DFT results

1. Al6Sb4Te3 [Imm2]: r2SCAN+rVV10 Debye-averaged speed of sound 2.47 km/s, maximum sound velocity over all directions 4.44 km/s, lowest elastic wave velocity along any direction 1.79 km/s, longitudinal acoustic impedance of the polycrystalline aggregate 16.0 MRayl, Cahill minimum thermal conductivity κ_min at 300 K 0.45 W m⁻¹ K⁻¹
2. Pt2TiO6 [P42/mnm]: r2SCAN+U Debye-averaged speed of sound 3.29 km/s, maximum sound velocity over all directions 7.34 km/s, lowest elastic wave velocity along any direction 1.36 km/s, longitudinal acoustic impedance of the polycrystalline aggregate 58.1 MRayl, Cahill minimum thermal conductivity κ_min at 300 K 1.18 W m⁻¹ K⁻¹
3. Cs6 Ge6 Tl6 Zn1 [R-3, rhombohedral]: DFT-r2SCAN Debye-averaged speed of sound 0.88 km/s, maximum sound velocity over all directions 1.94 km/s, lowest elastic wave velocity along any direction 0.53 km/s, longitudinal acoustic impedance of the polycrystalline aggregate 8.8 MRayl, Cahill minimum thermal conductivity κ_min at 300 K 0.16 W m⁻¹ K⁻¹
4. Cs6K4Pd3Pt2C10 [Cm]: DFT-r2SCAN Debye-averaged speed of sound 1.52 km/s, maximum sound velocity over all directions 7.41 km/s, lowest elastic wave velocity along any direction 0.87 km/s, longitudinal acoustic impedance of the polycrystalline aggregate 15.1 MRayl, Cahill minimum thermal conductivity κ_min at 300 K 0.42 W m⁻¹ K⁻¹
5. Mg1 Te2 [Pnnm, orthorhombic]: DFT-r2SCAN Debye-averaged speed of sound 2.16 km/s, maximum sound velocity over all directions 4.23 km/s, lowest elastic wave velocity along any direction 1.55 km/s, longitudinal acoustic impedance of the polycrystalline aggregate 18.4 MRayl, Cahill minimum thermal conductivity κ_min at 300 K 0.42 W m⁻¹ K⁻¹
6. Hf3 Ni3 Sc1 Te8 Tl1 [Cm, monoclinic]: DFT-r2SCAN Debye-averaged speed of sound 1.39 km/s, maximum sound velocity over all directions 3.76 km/s, lowest elastic wave velocity along any direction 0.92 km/s, longitudinal acoustic impedance of the polycrystalline aggregate 16.2 MRayl, Cahill minimum thermal conductivity κ_min at 300 K 0.30 W m⁻¹ K⁻¹
7. Cs3 I1 S4 Si1 Sr1 [P2_1/c, monoclinic]: DFT-r2SCAN Debye-averaged speed of sound 1.48 km/s, maximum sound velocity over all directions 3.18 km/s, lowest elastic wave velocity along any direction 0.92 km/s, longitudinal acoustic impedance of the polycrystalline aggregate 9.2 MRayl, Cahill minimum thermal conductivity κ_min at 300 K 0.27 W m⁻¹ K⁻¹
8. Sc1 Se3 Si1 [P-31m, trigonal]: r2SCAN+rVV10 Debye-averaged speed of sound 2.16 km/s, maximum sound velocity over all directions 5.05 km/s, lowest elastic wave velocity along any direction 1.40 km/s, longitudinal acoustic impedance of the polycrystalline aggregate 15.6 MRayl, Cahill minimum thermal conductivity κ_min at 300 K 0.51 W m⁻¹ K⁻¹
9. La1 O6 Rh3 [C2/m, monoclinic]: DFT-r2SCAN Debye-averaged speed of sound 3.31 km/s, maximum sound velocity over all directions 6.59 km/s, lowest elastic wave velocity along any direction 2.28 km/s, longitudinal acoustic impedance of the polycrystalline aggregate 38.8 MRayl, Cahill minimum thermal conductivity κ_min at 300 K 1.01 W m⁻¹ K⁻¹
10. BaCu2O4 [Fmmm]: r2SCAN+U Debye-averaged speed of sound 2.25 km/s, maximum sound velocity over all directions 7.25 km/s, lowest elastic wave velocity along any direction 1.21 km/s, longitudinal acoustic impedance of the polycrystalline aggregate 21.9 MRayl, Cahill minimum thermal conductivity κ_min at 300 K 0.73 W m⁻¹ K⁻¹
11. MgGeN2 [I-42d]: DFT-r2SCAN Debye-averaged speed of sound 4.86 km/s, maximum sound velocity over all directions 8.81 km/s, lowest elastic wave velocity along any direction 3.03 km/s, longitudinal acoustic impedance of the polycrystalline aggregate 35.2 MRayl, Cahill minimum thermal conductivity κ_min at 300 K 1.38 W m⁻¹ K⁻¹
12. Cs2 Sn1 Te4 Zn1 [C2/c, monoclinic]: r2SCAN+rVV10 Debye-averaged speed of sound 1.30 km/s, maximum sound velocity over all directions 2.78 km/s, lowest elastic wave velocity along any direction 0.90 km/s, longitudinal acoustic impedance of the polycrystalline aggregate 11.7 MRayl, Cahill minimum thermal conductivity κ_min at 300 K 0.22 W m⁻¹ K⁻¹
13. Ag2TiO3 [P-1]: r2SCAN+U Debye-averaged speed of sound 1.73 km/s, maximum sound velocity over all directions 6.31 km/s, lowest elastic wave velocity along any direction 0.66 km/s, longitudinal acoustic impedance of the polycrystalline aggregate 27.8 MRayl, Cahill minimum thermal conductivity κ_min at 300 K 0.68 W m⁻¹ K⁻¹
14. Ce1 Hf1 O6 Sb1 [P312, trigonal]: DFT-r2SCAN Debye-averaged speed of sound 3.22 km/s, maximum sound velocity over all directions 6.33 km/s, lowest elastic wave velocity along any direction 2.55 km/s, longitudinal acoustic impedance of the polycrystalline aggregate 39.2 MRayl, Cahill minimum thermal conductivity κ_min at 300 K 0.96 W m⁻¹ K⁻¹
15. Cu1 K2 S2 Se2 V1 [Fdd2, orthorhombic]: DFT-r2SCAN Debye-averaged speed of sound 1.99 km/s, maximum sound velocity over all directions 4.88 km/s, lowest elastic wave velocity along any direction 1.41 km/s, longitudinal acoustic impedance of the polycrystalline aggregate 11.0 MRayl, Cahill minimum thermal conductivity κ_min at 300 K 0.43 W m⁻¹ K⁻¹
16. Cd2 I1 P1 [I-42d, tetragonal]: DFT-r2SCAN Debye-averaged speed of sound 1.71 km/s, maximum sound velocity over all directions 3.39 km/s, lowest elastic wave velocity along any direction 1.18 km/s, longitudinal acoustic impedance of the polycrystalline aggregate 15.8 MRayl, Cahill minimum thermal conductivity κ_min at 300 K 0.34 W m⁻¹ K⁻¹
17. As1 La2 Li1 O6 [P2/c, monoclinic]: DFT-r2SCAN Debye-averaged speed of sound 2.99 km/s, maximum sound velocity over all directions 6.23 km/s, lowest elastic wave velocity along any direction 2.01 km/s, longitudinal acoustic impedance of the polycrystalline aggregate 29.4 MRayl, Cahill minimum thermal conductivity κ_min at 300 K 0.93 W m⁻¹ K⁻¹
18. O9 Ta2 V4 [P-3c1, trigonal]: r2SCAN+U Debye-averaged speed of sound 3.51 km/s, maximum sound velocity over all directions 6.41 km/s, lowest elastic wave velocity along any direction 2.93 km/s, longitudinal acoustic impedance of the polycrystalline aggregate 43.4 MRayl, Cahill minimum thermal conductivity κ_min at 300 K 1.16 W m⁻¹ K⁻¹
19. Cs4 K1 Ni1 O4 [P2_1/c, monoclinic]: r2SCAN+U Debye-averaged speed of sound 1.45 km/s, maximum sound velocity over all directions 3.21 km/s, lowest elastic wave velocity along any direction 0.97 km/s, longitudinal acoustic impedance of the polycrystalline aggregate 11.7 MRayl, Cahill minimum thermal conductivity κ_min at 300 K 0.33 W m⁻¹ K⁻¹
20. Al2 Ge1 O9 Ti2 [C2/c, monoclinic]: DFT-r2SCAN Debye-averaged speed of sound 5.65 km/s, maximum sound velocity over all directions 9.84 km/s, lowest elastic wave velocity along any direction 4.61 km/s, longitudinal acoustic impedance of the polycrystalline aggregate 41.9 MRayl, Cahill minimum thermal conductivity κ_min at 300 K 1.61 W m⁻¹ K⁻¹
21. Cu2 Hg1 O4 Rb4 [C2/m, monoclinic]: r2SCAN+U Debye-averaged speed of sound 1.67 km/s, maximum sound velocity over all directions 3.50 km/s, lowest elastic wave velocity along any direction 1.20 km/s, longitudinal acoustic impedance of the polycrystalline aggregate 14.4 MRayl, Cahill minimum thermal conductivity κ_min at 300 K 0.40 W m⁻¹ K⁻¹
22. Cr1 F6 Ga1 [P312, trigonal]: r2SCAN+U Debye-averaged speed of sound 3.90 km/s, maximum sound velocity over all directions 6.68 km/s, lowest elastic wave velocity along any direction 3.09 km/s, longitudinal acoustic impedance of the polycrystalline aggregate 27.3 MRayl, Cahill minimum thermal conductivity κ_min at 300 K 1.24 W m⁻¹ K⁻¹
23. Li3Be3As2P [P4/nmm]: DFT-r2SCAN Debye-averaged speed of sound 3.96 km/s, maximum sound velocity over all directions 7.41 km/s, lowest elastic wave velocity along any direction 2.36 km/s, longitudinal acoustic impedance of the polycrystalline aggregate 18.4 MRayl, Cahill minimum thermal conductivity κ_min at 300 K 1.10 W m⁻¹ K⁻¹
24. phenakite (Be2SiO4): DFT-r2SCAN Debye-averaged speed of sound 6.56 km/s, maximum sound velocity over all directions 11.65 km/s, lowest elastic wave velocity along any direction 5.56 km/s, longitudinal acoustic impedance of the polycrystalline aggregate 31.3 MRayl, Cahill minimum thermal conductivity κ_min at 300 K 1.74 W m⁻¹ K⁻¹ [lab value: mean speed of sound = 6.473 km/s (measured elastic constants)]
25. Al1 Ga2 N3 [P3m1, trigonal]: DFT-r2SCAN Debye-averaged speed of sound 5.20 km/s, maximum sound velocity over all directions 9.09 km/s, lowest elastic wave velocity along any direction 3.61 km/s, longitudinal acoustic impedance of the polycrystalline aggregate 43.3 MRayl, Cahill minimum thermal conductivity κ_min at 300 K 1.46 W m⁻¹ K⁻¹
26. Be4 Cd1 Te5 [P-4m2, tetragonal]: r2SCAN+rVV10 Debye-averaged speed of sound 2.73 km/s, maximum sound velocity over all directions 4.53 km/s, lowest elastic wave velocity along any direction 2.11 km/s, longitudinal acoustic impedance of the polycrystalline aggregate 22.9 MRayl, Cahill minimum thermal conductivity κ_min at 300 K 0.57 W m⁻¹ K⁻¹
27. Al2 Cd1 N4 Si1 [Pmn2_1, orthorhombic]: r2SCAN+rVV10 Debye-averaged speed of sound 5.44 km/s, maximum sound velocity over all directions 9.39 km/s, lowest elastic wave velocity along any direction 4.44 km/s, longitudinal acoustic impedance of the polycrystalline aggregate 40.8 MRayl, Cahill minimum thermal conductivity κ_min at 300 K 1.49 W m⁻¹ K⁻¹
28. CsKSb [Pnma]: r2SCAN+rVV10 Debye-averaged speed of sound 1.56 km/s, maximum sound velocity over all directions 3.05 km/s, lowest elastic wave velocity along any direction 1.02 km/s, longitudinal acoustic impedance of the polycrystalline aggregate 10.0 MRayl, Cahill minimum thermal conductivity κ_min at 300 K 0.25 W m⁻¹ K⁻¹
29. c-BAs: r2SCAN+rVV10 Debye-averaged speed of sound 5.61 km/s, maximum sound velocity over all directions 8.24 km/s, lowest elastic wave velocity along any direction 4.61 km/s, longitudinal acoustic impedance of the polycrystalline aggregate 41.4 MRayl, Cahill minimum thermal conductivity κ_min at 300 K 1.36 W m⁻¹ K⁻¹
30. O4 Rb4 Sn1 [P2_12_12_1, orthorhombic]: DFT-r2SCAN Debye-averaged speed of sound 1.88 km/s, maximum sound velocity over all directions 3.45 km/s, lowest elastic wave velocity along any direction 1.47 km/s, longitudinal acoustic impedance of the polycrystalline aggregate 13.7 MRayl, Cahill minimum thermal conductivity κ_min at 300 K 0.44 W m⁻¹ K⁻¹
31. Ni17 O24 [P2/m, monoclinic]: r2SCAN+U Debye-averaged speed of sound 4.05 km/s, maximum sound velocity over all directions 7.91 km/s, lowest elastic wave velocity along any direction 3.01 km/s, longitudinal acoustic impedance of the polycrystalline aggregate 35.8 MRayl, Cahill minimum thermal conductivity κ_min at 300 K 1.35 W m⁻¹ K⁻¹
32. Pd3Pt5Se8 [P-4]: DFT-r2SCAN Debye-averaged speed of sound 2.05 km/s, maximum sound velocity over all directions 4.53 km/s, lowest elastic wave velocity along any direction 1.57 km/s, longitudinal acoustic impedance of the polycrystalline aggregate 41.2 MRayl, Cahill minimum thermal conductivity κ_min at 300 K 0.56 W m⁻¹ K⁻¹